Calculated properties

rev-vdW-DF2 run on NbS7SeSn3 (P3m1) finished: calculated band gap Eg = 0.00 eV
RPBE run on Al2C4Nb3Ti3 (P-3m1), (10-10) plane strained biaxially by +1.5% finished: calculated band gap Eg = 0.00 eV
HSE06@PBE run on Cd4SSeTe2 (Pm), at 1 GPa finished: calculated band gap Eg = 1.05 eV
HSE06 run on Mg2N5P3Si4Zn2 (P1), +2% uniaxial deformation along [100] finished: calculated band gap Eg = 2.86 eV
PBE0@PBE run on Al2LaLuO6 (R32), (0001) plane strained biaxially by +2% finished: calculated band gap Eg = 7.26 eV
HSE06@PBE run on CuPt-type In0.5Al0.5P, under biaxial strain of -3.6% in the (0001) plane, other dimensions fixed finished: calculated band gap Eg = 1.69 eV [experiment: In0.5Al0.5P (alloy, F-43m): smallest direct gap 2.69 eV (film, 5 K)]
PBEsol run on AlGaNP (P3m1), -2.4% uniaxial deformation along [11-20] finished: calculated band gap Eg = 0.00 eV
PBEsol+D3 run on ordered ZnTe0.25Se0.75 (P-43m), pressurized to 2 GPa finished: calculated band gap Eg = 0.99 eV